DFT results

AM05 gives GaPd2Al (space group Cmcm, #63) a V/N of 14 Å³ per atom.
Experiment gives CrO2 (P42/mnm) a volume of 9.50 Å³/atom (diffraction). r²SCAN predicts that chromium(IV) oxide (space group Pa-3, #205) has a V/N of 9 Å³ per atom.
MACE-MPA-0 (machine-learned potential) predicts that ZnVNb2 (space group P4/mmm, #123) has a V/N of 16 Å³ per atom.
OFR2 predicts that Nb5VN6 (space group R32, #155) has a V/N of 10 Å³ per atom.